cubic Cs2GeCl6 (Fm-3m, #225), -1.5% (001) biaxial strain by DFT-PBEsol (remark: without LO-TO splitting) -> top zone-centre optical mode 296 1/cm
low quartz (SiO2), -1% (0001) biaxial strain by PET-MAD-S 1.6 (machine-learned potential) (remark: without LO-TO splitting) -> top zone-centre optical mode 1115 1/cm [expt.: unstrained SiO2 (P3221): highest zone-centre phonon = 1157 cm⁻¹ (1.5 K, infrared reflectivity fit)]
1T-TiTe2, +3% (0001) biaxial strain by PBE+D3(BJ) (remark: without LO-TO splitting) -> top zone-centre optical mode 268 1/cm
hexagonal NbSiC2 (P63mc, #186) by PET-OMat-S (machine-learned potential) (remark: without LO-TO splitting) -> top zone-centre optical mode 708 1/cm
BN (P-6m2), +3% biaxial strain in the (0001) plane by rev-vdW-DF2 (remark: without LO-TO splitting) -> top zone-centre optical mode 1187 1/cm [expt.: unstrained BN (hexagonal, AA' stacking, P63/mmc): highest zone-centre phonon = 1367 cm⁻¹ (infrared spectroscopy)]
rhombohedral ordered Hg0.5Zn0.5Te (R3m, #160), -1.2% (0001) biaxial strain by Stillinger-Weber (force field) (remark: without LO-TO splitting) -> top zone-centre optical mode 268 1/cm
LaAgZn (P-6m2) by PET-OMat-S (machine-learned potential) (remark: without LO-TO splitting) -> top zone-centre optical mode 146 1/cm
hexagonal TiAl (P-6m2, #187), +1% (0001) biaxial strain by EAM (force field) (remark: without LO-TO splitting) -> top zone-centre optical mode 412 1/cm
tetragonal SrMgF4 (P4/mmm, #123) by PET-MAD-S 1.6 (machine-learned potential) (remark: without LO-TO splitting) -> top zone-centre optical mode 428 1/cm
orthorhombic B4NP3 (Pmm2, #25) by PET-MAD-S 1.6+D3(BJ) (machine-learned potential) (remark: without LO-TO splitting) -> top zone-centre optical mode 931 1/cm
monoclinic Cs2InCuO2 (C2/m, #12) by DFT-PBEsol (remark: without LO-TO splitting) -> top zone-centre optical mode 554 1/cm
rhombohedral ordered Mg0.5Cd0.5Se (R3m, #160), -0.5% (10-10) biaxial strain by DFT (r2SCAN) (remark: without LO-TO splitting) -> top zone-centre optical mode 283 1/cm
tetragonal Na4Zn2CS2 (P4/mmm, #123) by DFT-PBE (remark: without LO-TO splitting) -> top zone-centre optical mode 339 1/cm
hexagonal KI (P63/mmc, #194) by DFT-PBE (remark: without LO-TO splitting) -> top zone-centre optical mode 133 1/cm [expt.: KI (Fm-3m): highest zone-centre phonon = 101 cm⁻¹ (film, far-infrared transmission)]
trigonal ordered WSe0.5Te1.5 (P3m1, #156), -1.6% (0001) biaxial strain by PBE+D3(BJ) (remark: without LO-TO splitting) -> top zone-centre optical mode 278 1/cm
ScInO3 (R32) by SevenNet-l3i5 (machine-learned potential) (remark: without LO-TO splitting) -> top zone-centre optical mode 588 1/cm
tetragonal YIn2BN4 (I4/mmm, #139) by MACE-MPA-0 (machine-learned potential) (remark: without LO-TO splitting) -> top zone-centre optical mode 1028 1/cm
La2YScO6 (Pm) by SevenNet-l3i5 (machine-learned potential) (remark: without LO-TO splitting) -> top zone-centre optical mode 575 1/cm
orthorhombic Ag5PS4I2 (Amm2, #38), (001) in-plane biaxial strain of +2%, no out-of-plane cell relaxation by DFT-PBEsol (remark: without LO-TO splitting) -> top zone-centre optical mode 480 1/cm
orthorhombic ordered In0.5Ga0.5As0.5Sb0.5 (Pmm2, #25), -1.5% (001) biaxial strain by DFT-PBEsol (remark: without LO-TO splitting) -> top zone-centre optical mode 228 1/cm
trigonal AuCuBr2 (P3m1, #156) by WC (remark: without LO-TO splitting) -> top zone-centre optical mode 192 1/cm
wurtzite CdS (P63mc, #186), -1% (0001) biaxial strain by DFT-PBEsol (remark: without LO-TO splitting) -> top zone-centre optical mode 301 1/cm [expt.: CdS (F-43m): highest zone-centre phonon = 246 cm⁻¹ (film, 4.1 nm, 100 K, in situ resonant Raman)]
InGa2N3 (I-4m2), -2% uniaxial strain along [001] by DFT-PBEsol (remark: without LO-TO splitting) -> top zone-centre optical mode 639 1/cm
AlH3 (R-3c), -2.4% biaxial strain in the (0001) plane, other dimensions held by DFT (LDA) (remark: without LO-TO splitting) -> top zone-centre optical mode 1901 1/cm